Computed values

* Zn3Mg2O5 in Cm: DFT (PBE) computed largest eigenvalue gap in the neighborhood of the Fermi level 1.608 eV, computed occupied-unoccupied gap 1.608 eV [observed: Zn0.6Mg0.4O (alloy, wurtzite, P63mc): optical gap 4.35 eV (film, 298 K, direct-gap plot, excitonic edge, barrier layer, optical transmittance)]
* GaInSSe in R3m, Cl on the S site (Cl_S) (next to 3 In), 1 out of 8: DFT-LDA (remark: doubtful: the moment doesn't fit the electron count, so bands are partly filled on this k-mesh) computed largest eigenvalue gap in the neighborhood of the Fermi level 0.486 eV, computed occupied-unoccupied gap 0.000 eV
* Ga2Al4Te3Se3, Pb on the Ga site (Pb_Ga) (next to 1 Al and 3 Se) in a sheet, 25% Pb substitution: HSE06 hybrid DFT computed largest eigenvalue gap in the neighborhood of the Fermi level 0.711 eV, computed occupied-unoccupied gap 0.575 eV, maximum spin magnetic moment on a single atom 0.202 μB
* ZnCd3S4 in P3m1: HSE06@PBE computed largest eigenvalue gap in the neighborhood of the Fermi level 2.235 eV, computed occupied-unoccupied gap 2.235 eV
* TiSiO4 in Cmmm, F on the O site (F_O) (next to 2 Si and 1 Ti), 12.5% F substitution: AM05 computed largest eigenvalue gap in the neighborhood of the Fermi level 1.533 eV, computed occupied-unoccupied gap 0.000 eV
* Sb4S3Te3, neutral S on the Te site (S_Te) (site 1 of 3) in a sheet, cell size N_atoms = 20: HSE06@PBE computed largest eigenvalue gap in the neighborhood of the Fermi level 1.356 eV, computed occupied-unoccupied gap 1.356 eV
* Sc2InN3 in P-3m1, neutral N vacancy (next to 6 Sc), under +3% of biaxial strain in the (0001) plane ({111} on the underlying cubic axes), 24-atom cell: r2SCAN meta-GGA (remark: doubtful) computed largest eigenvalue gap in the neighborhood of the Fermi level 0.846 eV
* SnSi3C4 in P3m1, Ga on the Sn site (Ga_Sn), at a (0001) biaxial strain of +1.5% (ordered structure's axes), site fraction 1/4: rSCAN computed largest eigenvalue gap in the neighborhood of the Fermi level 1.617 eV, computed occupied-unoccupied gap 0.000 eV
* MoTiSeTe3 in P3m1: PBE0 computed largest eigenvalue gap in the neighborhood of the Fermi level 1.063 eV, computed occupied-unoccupied gap 1.063 eV
* CaLi2GeSO3 in Cm, Sb on the Ge site (Sb_Ge), 1 out of 4: HSE06@PBE computed largest eigenvalue gap in the neighborhood of the Fermi level 1.963 eV, computed occupied-unoccupied gap 1.149 eV, M_tot per cell 1 μB, maximum spin magnetic moment on a single atom 0.174 μB
* Li5SbO5 in C2/m: DFT (PBE) computed largest eigenvalue gap in the neighborhood of the Fermi level 3.182 eV, computed occupied-unoccupied gap 3.182 eV
* Ga5PAs4 in Cm, neutral As vacancy (V_As) (site 4 of 4), cell size N_atoms = 30: PBEsol+D3(BJ) computed largest eigenvalue gap in the neighborhood of the Fermi level 0.287 eV, computed occupied-unoccupied gap 0.000 eV [observed: GaP0.2As0.8 (alloy, F-43m): band gap 1.67 eV (polycrystal, 1e+17 carriers per cm³, 300 K, direct, electroreflectance)]
* GaIn3N4 in Pm, neutral N vacancy (V_N) (site 3 of 8), cell size N_atoms = 32: PBE+D3(BJ) computed largest eigenvalue gap in the neighborhood of the Fermi level 0.534 eV, computed occupied-unoccupied gap 0.000 eV
* Sn3GeSi2N8 in Pm, neutral Sn on the Si site (Sn_Si) (site 1 of 2), cell size N_atoms = 28: HSE06@PBE (remark: doubtful) computed largest eigenvalue gap in the neighborhood of the Fermi level 2.243 eV
* 6H-SiC in P6_3mc, Al on the Si site (Al_Si) (site 1 of 3), 1 out of 24: DFT (PBE) computed largest eigenvalue gap in the neighborhood of the Fermi level 1.834 eV, computed occupied-unoccupied gap 0.000 eV [observed: undoped SiC (6H, P63mc): band gap 2.86 eV (298 K, indirect)]
* K2PdCl4 in P4/mmm, neutral Cl vacancy, 28-atom cell: HSE06@PBE (remark: doubtful) computed largest eigenvalue gap in the neighborhood of the Fermi level 1.845 eV [observed: undoped K2PdCl4 (P4/mmm): optical gap 1.83 eV (single crystal, 8 K, optical absorption)]